NaCl-type lithium hydride / HSE06 / computed largest E_g near the Fermi energy: 4.013 eV / computed E_LUMO − E_HOMO: 4.013 eV
TiSiC2 (space group P3m1), point defect Ta_{Ti} (site 1 of 3), substituted fraction x = 1/9 / HSEsol / computed largest E_g near the Fermi energy: 1.155 eV / computed E_LUMO − E_HOMO: 0.000 eV / total magnetic moment per cell: 1 Bohr magnetons / largest local magnetic moment (spin contribution): 0.136 Bohr magnetons
α-quartz silica (space group P3221), point defect N_{O}, 16.7% N doping / LDA / computed largest E_g near the Fermi energy: 4.234 eV / computed E_LUMO − E_HOMO: 0.211 eV; vs expt.: undoped SiO2 (quartz, P3121): band gap 9.0 eV (approximate)
WMoSe3Te (space group P3m1), point defect V_{Se}^0 (site 3 of 3), periodic cell with 24 atoms / PBE0@PBE / computed largest E_g near the Fermi energy: 1.204 eV / computed E_LUMO − E_HOMO: 1.204 eV
SnSi4C5 (space group P3m1), neutral Sn interstitial, 30-atom cell / HSE06@PBE / computed largest E_g near the Fermi energy: 1.320 eV / computed E_LUMO − E_HOMO: 1.320 eV
Sb3GaSe4Te2, nanosheet / HSE06 / computed largest E_g near the Fermi energy: 0.861 eV / computed E_LUMO − E_HOMO: 0.861 eV
Mo2Se3Te (space group P3m1) / r²SCAN+rVV10 / computed largest E_g near the Fermi energy: 0.670 eV / computed E_LUMO − E_HOMO: 0.670 eV; vs expt.: Mo2Se3Te (alloy, P63/mmc): optical gap 1.42 eV (1 layer, photoluminescence peak)
M'-yttrium tantalate, point defect V_{Y}^0, periodic cell with 24 atoms / PBEsol / computed largest E_g near the Fermi energy: 3.144 eV / computed E_LUMO − E_HOMO: 0.123 eV; vs expt.: undoped YTaO4 (P2/c): band gap 5.1 eV (powder, absorption edge and luminescence excitation)
YScIn2N4 (space group Pm) / PBEsol / computed largest E_g near the Fermi energy: 1.181 eV / computed E_LUMO − E_HOMO: 1.181 eV
HfGeO4 (space group I41/a), V substituting for Hf, 1 in 4 / HSEsol (remark: doubtful) / computed largest E_g near the Fermi energy: 2.852 eV
MgZn2O3 (space group P21), neutral O vacancy (site 2 of 3), 24-atom cell / LDA / computed largest E_g near the Fermi energy: 1.697 eV / computed E_LUMO − E_HOMO: 1.697 eV; vs expt.: MgZn2O3 (alloy, P63mc): band gap 3.99 eV (film, optical transmission)
BiSbSeTe2, point defect V_{Te}^0 (next to 2 Bi and 1 Sb) in a sheet, periodic cell with 20 atoms / HSE06@PBE / computed largest E_g near the Fermi energy: 0.743 eV / computed E_LUMO − E_HOMO: 0.743 eV
Mg2HgS2Se (space group P3m1), point defect Bi_{Se}, substituted fraction x = 1/4 / HSE06 (remark: doubtful) / computed largest E_g near the Fermi energy: 0.529 eV / total magnetic moment per cell: 0.000 Bohr magnetons / largest local magnetic moment (spin contribution): 0.000 Bohr magnetons
molybdenum sulfide selenide (MoSeS) (space group P-3m1), point defect Te_{Se} (site 2 of 2), substituted fraction x = 1/12 / LDA / computed largest E_g near the Fermi energy: 0.491 eV / computed E_LUMO − E_HOMO: 0.491 eV; vs expt.: MoSeS (P3m1): optical gap 1.68 eV (film, 1 layer, photoluminescence)
Sn2S3Se (space group Ima2), point defect Ga_{Sn} (next to 4 S and 2 Se), substituted fraction x = 1/8 / PBE / computed largest E_g near the Fermi energy: 0.431 eV / computed E_LUMO − E_HOMO: 0.000 eV
orthorhombic silicon diselenide, point defect V_{Si}^0, periodic cell with 36 atoms / HSE06@PBE / computed largest E_g near the Fermi energy: 2.166 eV / computed E_LUMO − E_HOMO: 2.166 eV; vs expt.: undoped SiSe2 (phase not stated): band gap 2.4 eV
Hf2ZrSi3N8 (space group P1), point defect Si_{Hf}^0 (site 1 of 2), periodic cell with 28 atoms / HSE06 / computed largest E_g near the Fermi energy: 3.561 eV / computed E_LUMO − E_HOMO: 3.561 eV
Cd5SeTe4 (space group R3m) / PBEsol0 / computed largest E_g near the Fermi energy: 1.696 eV / computed E_LUMO − E_HOMO: 1.696 eV; vs expt.: Cd5SeTe4 (alloy, F-43m): band gap 1.43 eV (photoluminescence)
LaLuSi2O7 (space group C2) / PBEsol / computed largest E_g near the Fermi energy: 4.648 eV / computed E_LUMO − E_HOMO: 4.648 eV
potassium dithioferrate (KFeS2) (space group C2/c), point defect Sb_{S}, substituted fraction x = 1/16 / PBE0 / computed largest E_g near the Fermi energy: 1.767 eV / computed E_LUMO − E_HOMO: 1.767 eV / largest local magnetic moment (spin contribution): 3.554 Bohr magnetons; vs expt.: undoped KFeS2 (C2/c): band gap 0.35 eV
KInS2 (space group R-3m) / PBE0@PBE / computed largest E_g near the Fermi energy: 3.415 eV / computed E_LUMO − E_HOMO: 3.415 eV
HfZr2TiO8 (space group I-4), V substituting for Ti, 1 in 4 / HSEsol (remark: doubtful) / computed largest E_g near the Fermi energy: 2.702 eV
chromium trioxide (CrO3) (space group Ama2) / HSE06 / computed largest E_g near the Fermi energy: 3.281 eV / computed E_LUMO − E_HOMO: 3.281 eV; vs expt.: optical gap 2.0 eV
SiGeN2O (space group P21), As substituting for O, 25% As / HSE06@PBE / computed largest E_g near the Fermi energy: 1.935 eV / computed E_LUMO − E_HOMO: 1.800 eV / total magnetic moment per cell: 1 Bohr magnetons / largest local magnetic moment (spin contribution): 0.311 Bohr magnetons
Mg6S2Se3Te (space group P3m1), point defect Cl_{S} (site 1 of 2), substituted fraction x = 1/6 / HSE06 / computed largest E_g near the Fermi energy: 1.653 eV / computed E_LUMO − E_HOMO: 0.000 eV
Sn4S7Se (space group R3m) / LDA / computed largest E_g near the Fermi energy: 0.718 eV / computed E_LUMO − E_HOMO: 0.718 eV
δ-HAlO2 (space group Pmn21) / HSE06@PBE / computed largest E_g near the Fermi energy: 7.983 eV / computed E_LUMO − E_HOMO: 7.983 eV
Y3InN4 (space group R-3m), point defect V_{In}^0, in-plane biaxial strain of +1.2%, (0001) orientation (pseudocubic {111}), 32-atom simulation cell / PBE / computed largest E_g near the Fermi energy: 1.150 eV / computed E_LUMO − E_HOMO: 0.000 eV
orthorhombic barium orthosilicate (space group Pnma), point defect V_{O}^0 (site 1 of 3), periodic cell with 28 atoms / PBE0@PBE / computed largest E_g near the Fermi energy: 4.009 eV / computed E_LUMO − E_HOMO: 4.009 eV
Sc4S3Se3, nanosheet / HSE06 / computed largest E_g near the Fermi energy: 2.434 eV / computed E_LUMO − E_HOMO: 2.434 eV
Sr3GaP3 (space group Cmce) / HSEsol / computed largest E_g near the Fermi energy: 1.276 eV / computed E_LUMO − E_HOMO: 1.276 eV
Ge3Si3N8 (space group Pm), O substituting for N (site 6 of 8), 12.5% O / PBEsol / computed largest E_g near the Fermi energy: 1.314 eV / computed E_LUMO − E_HOMO: 0.000 eV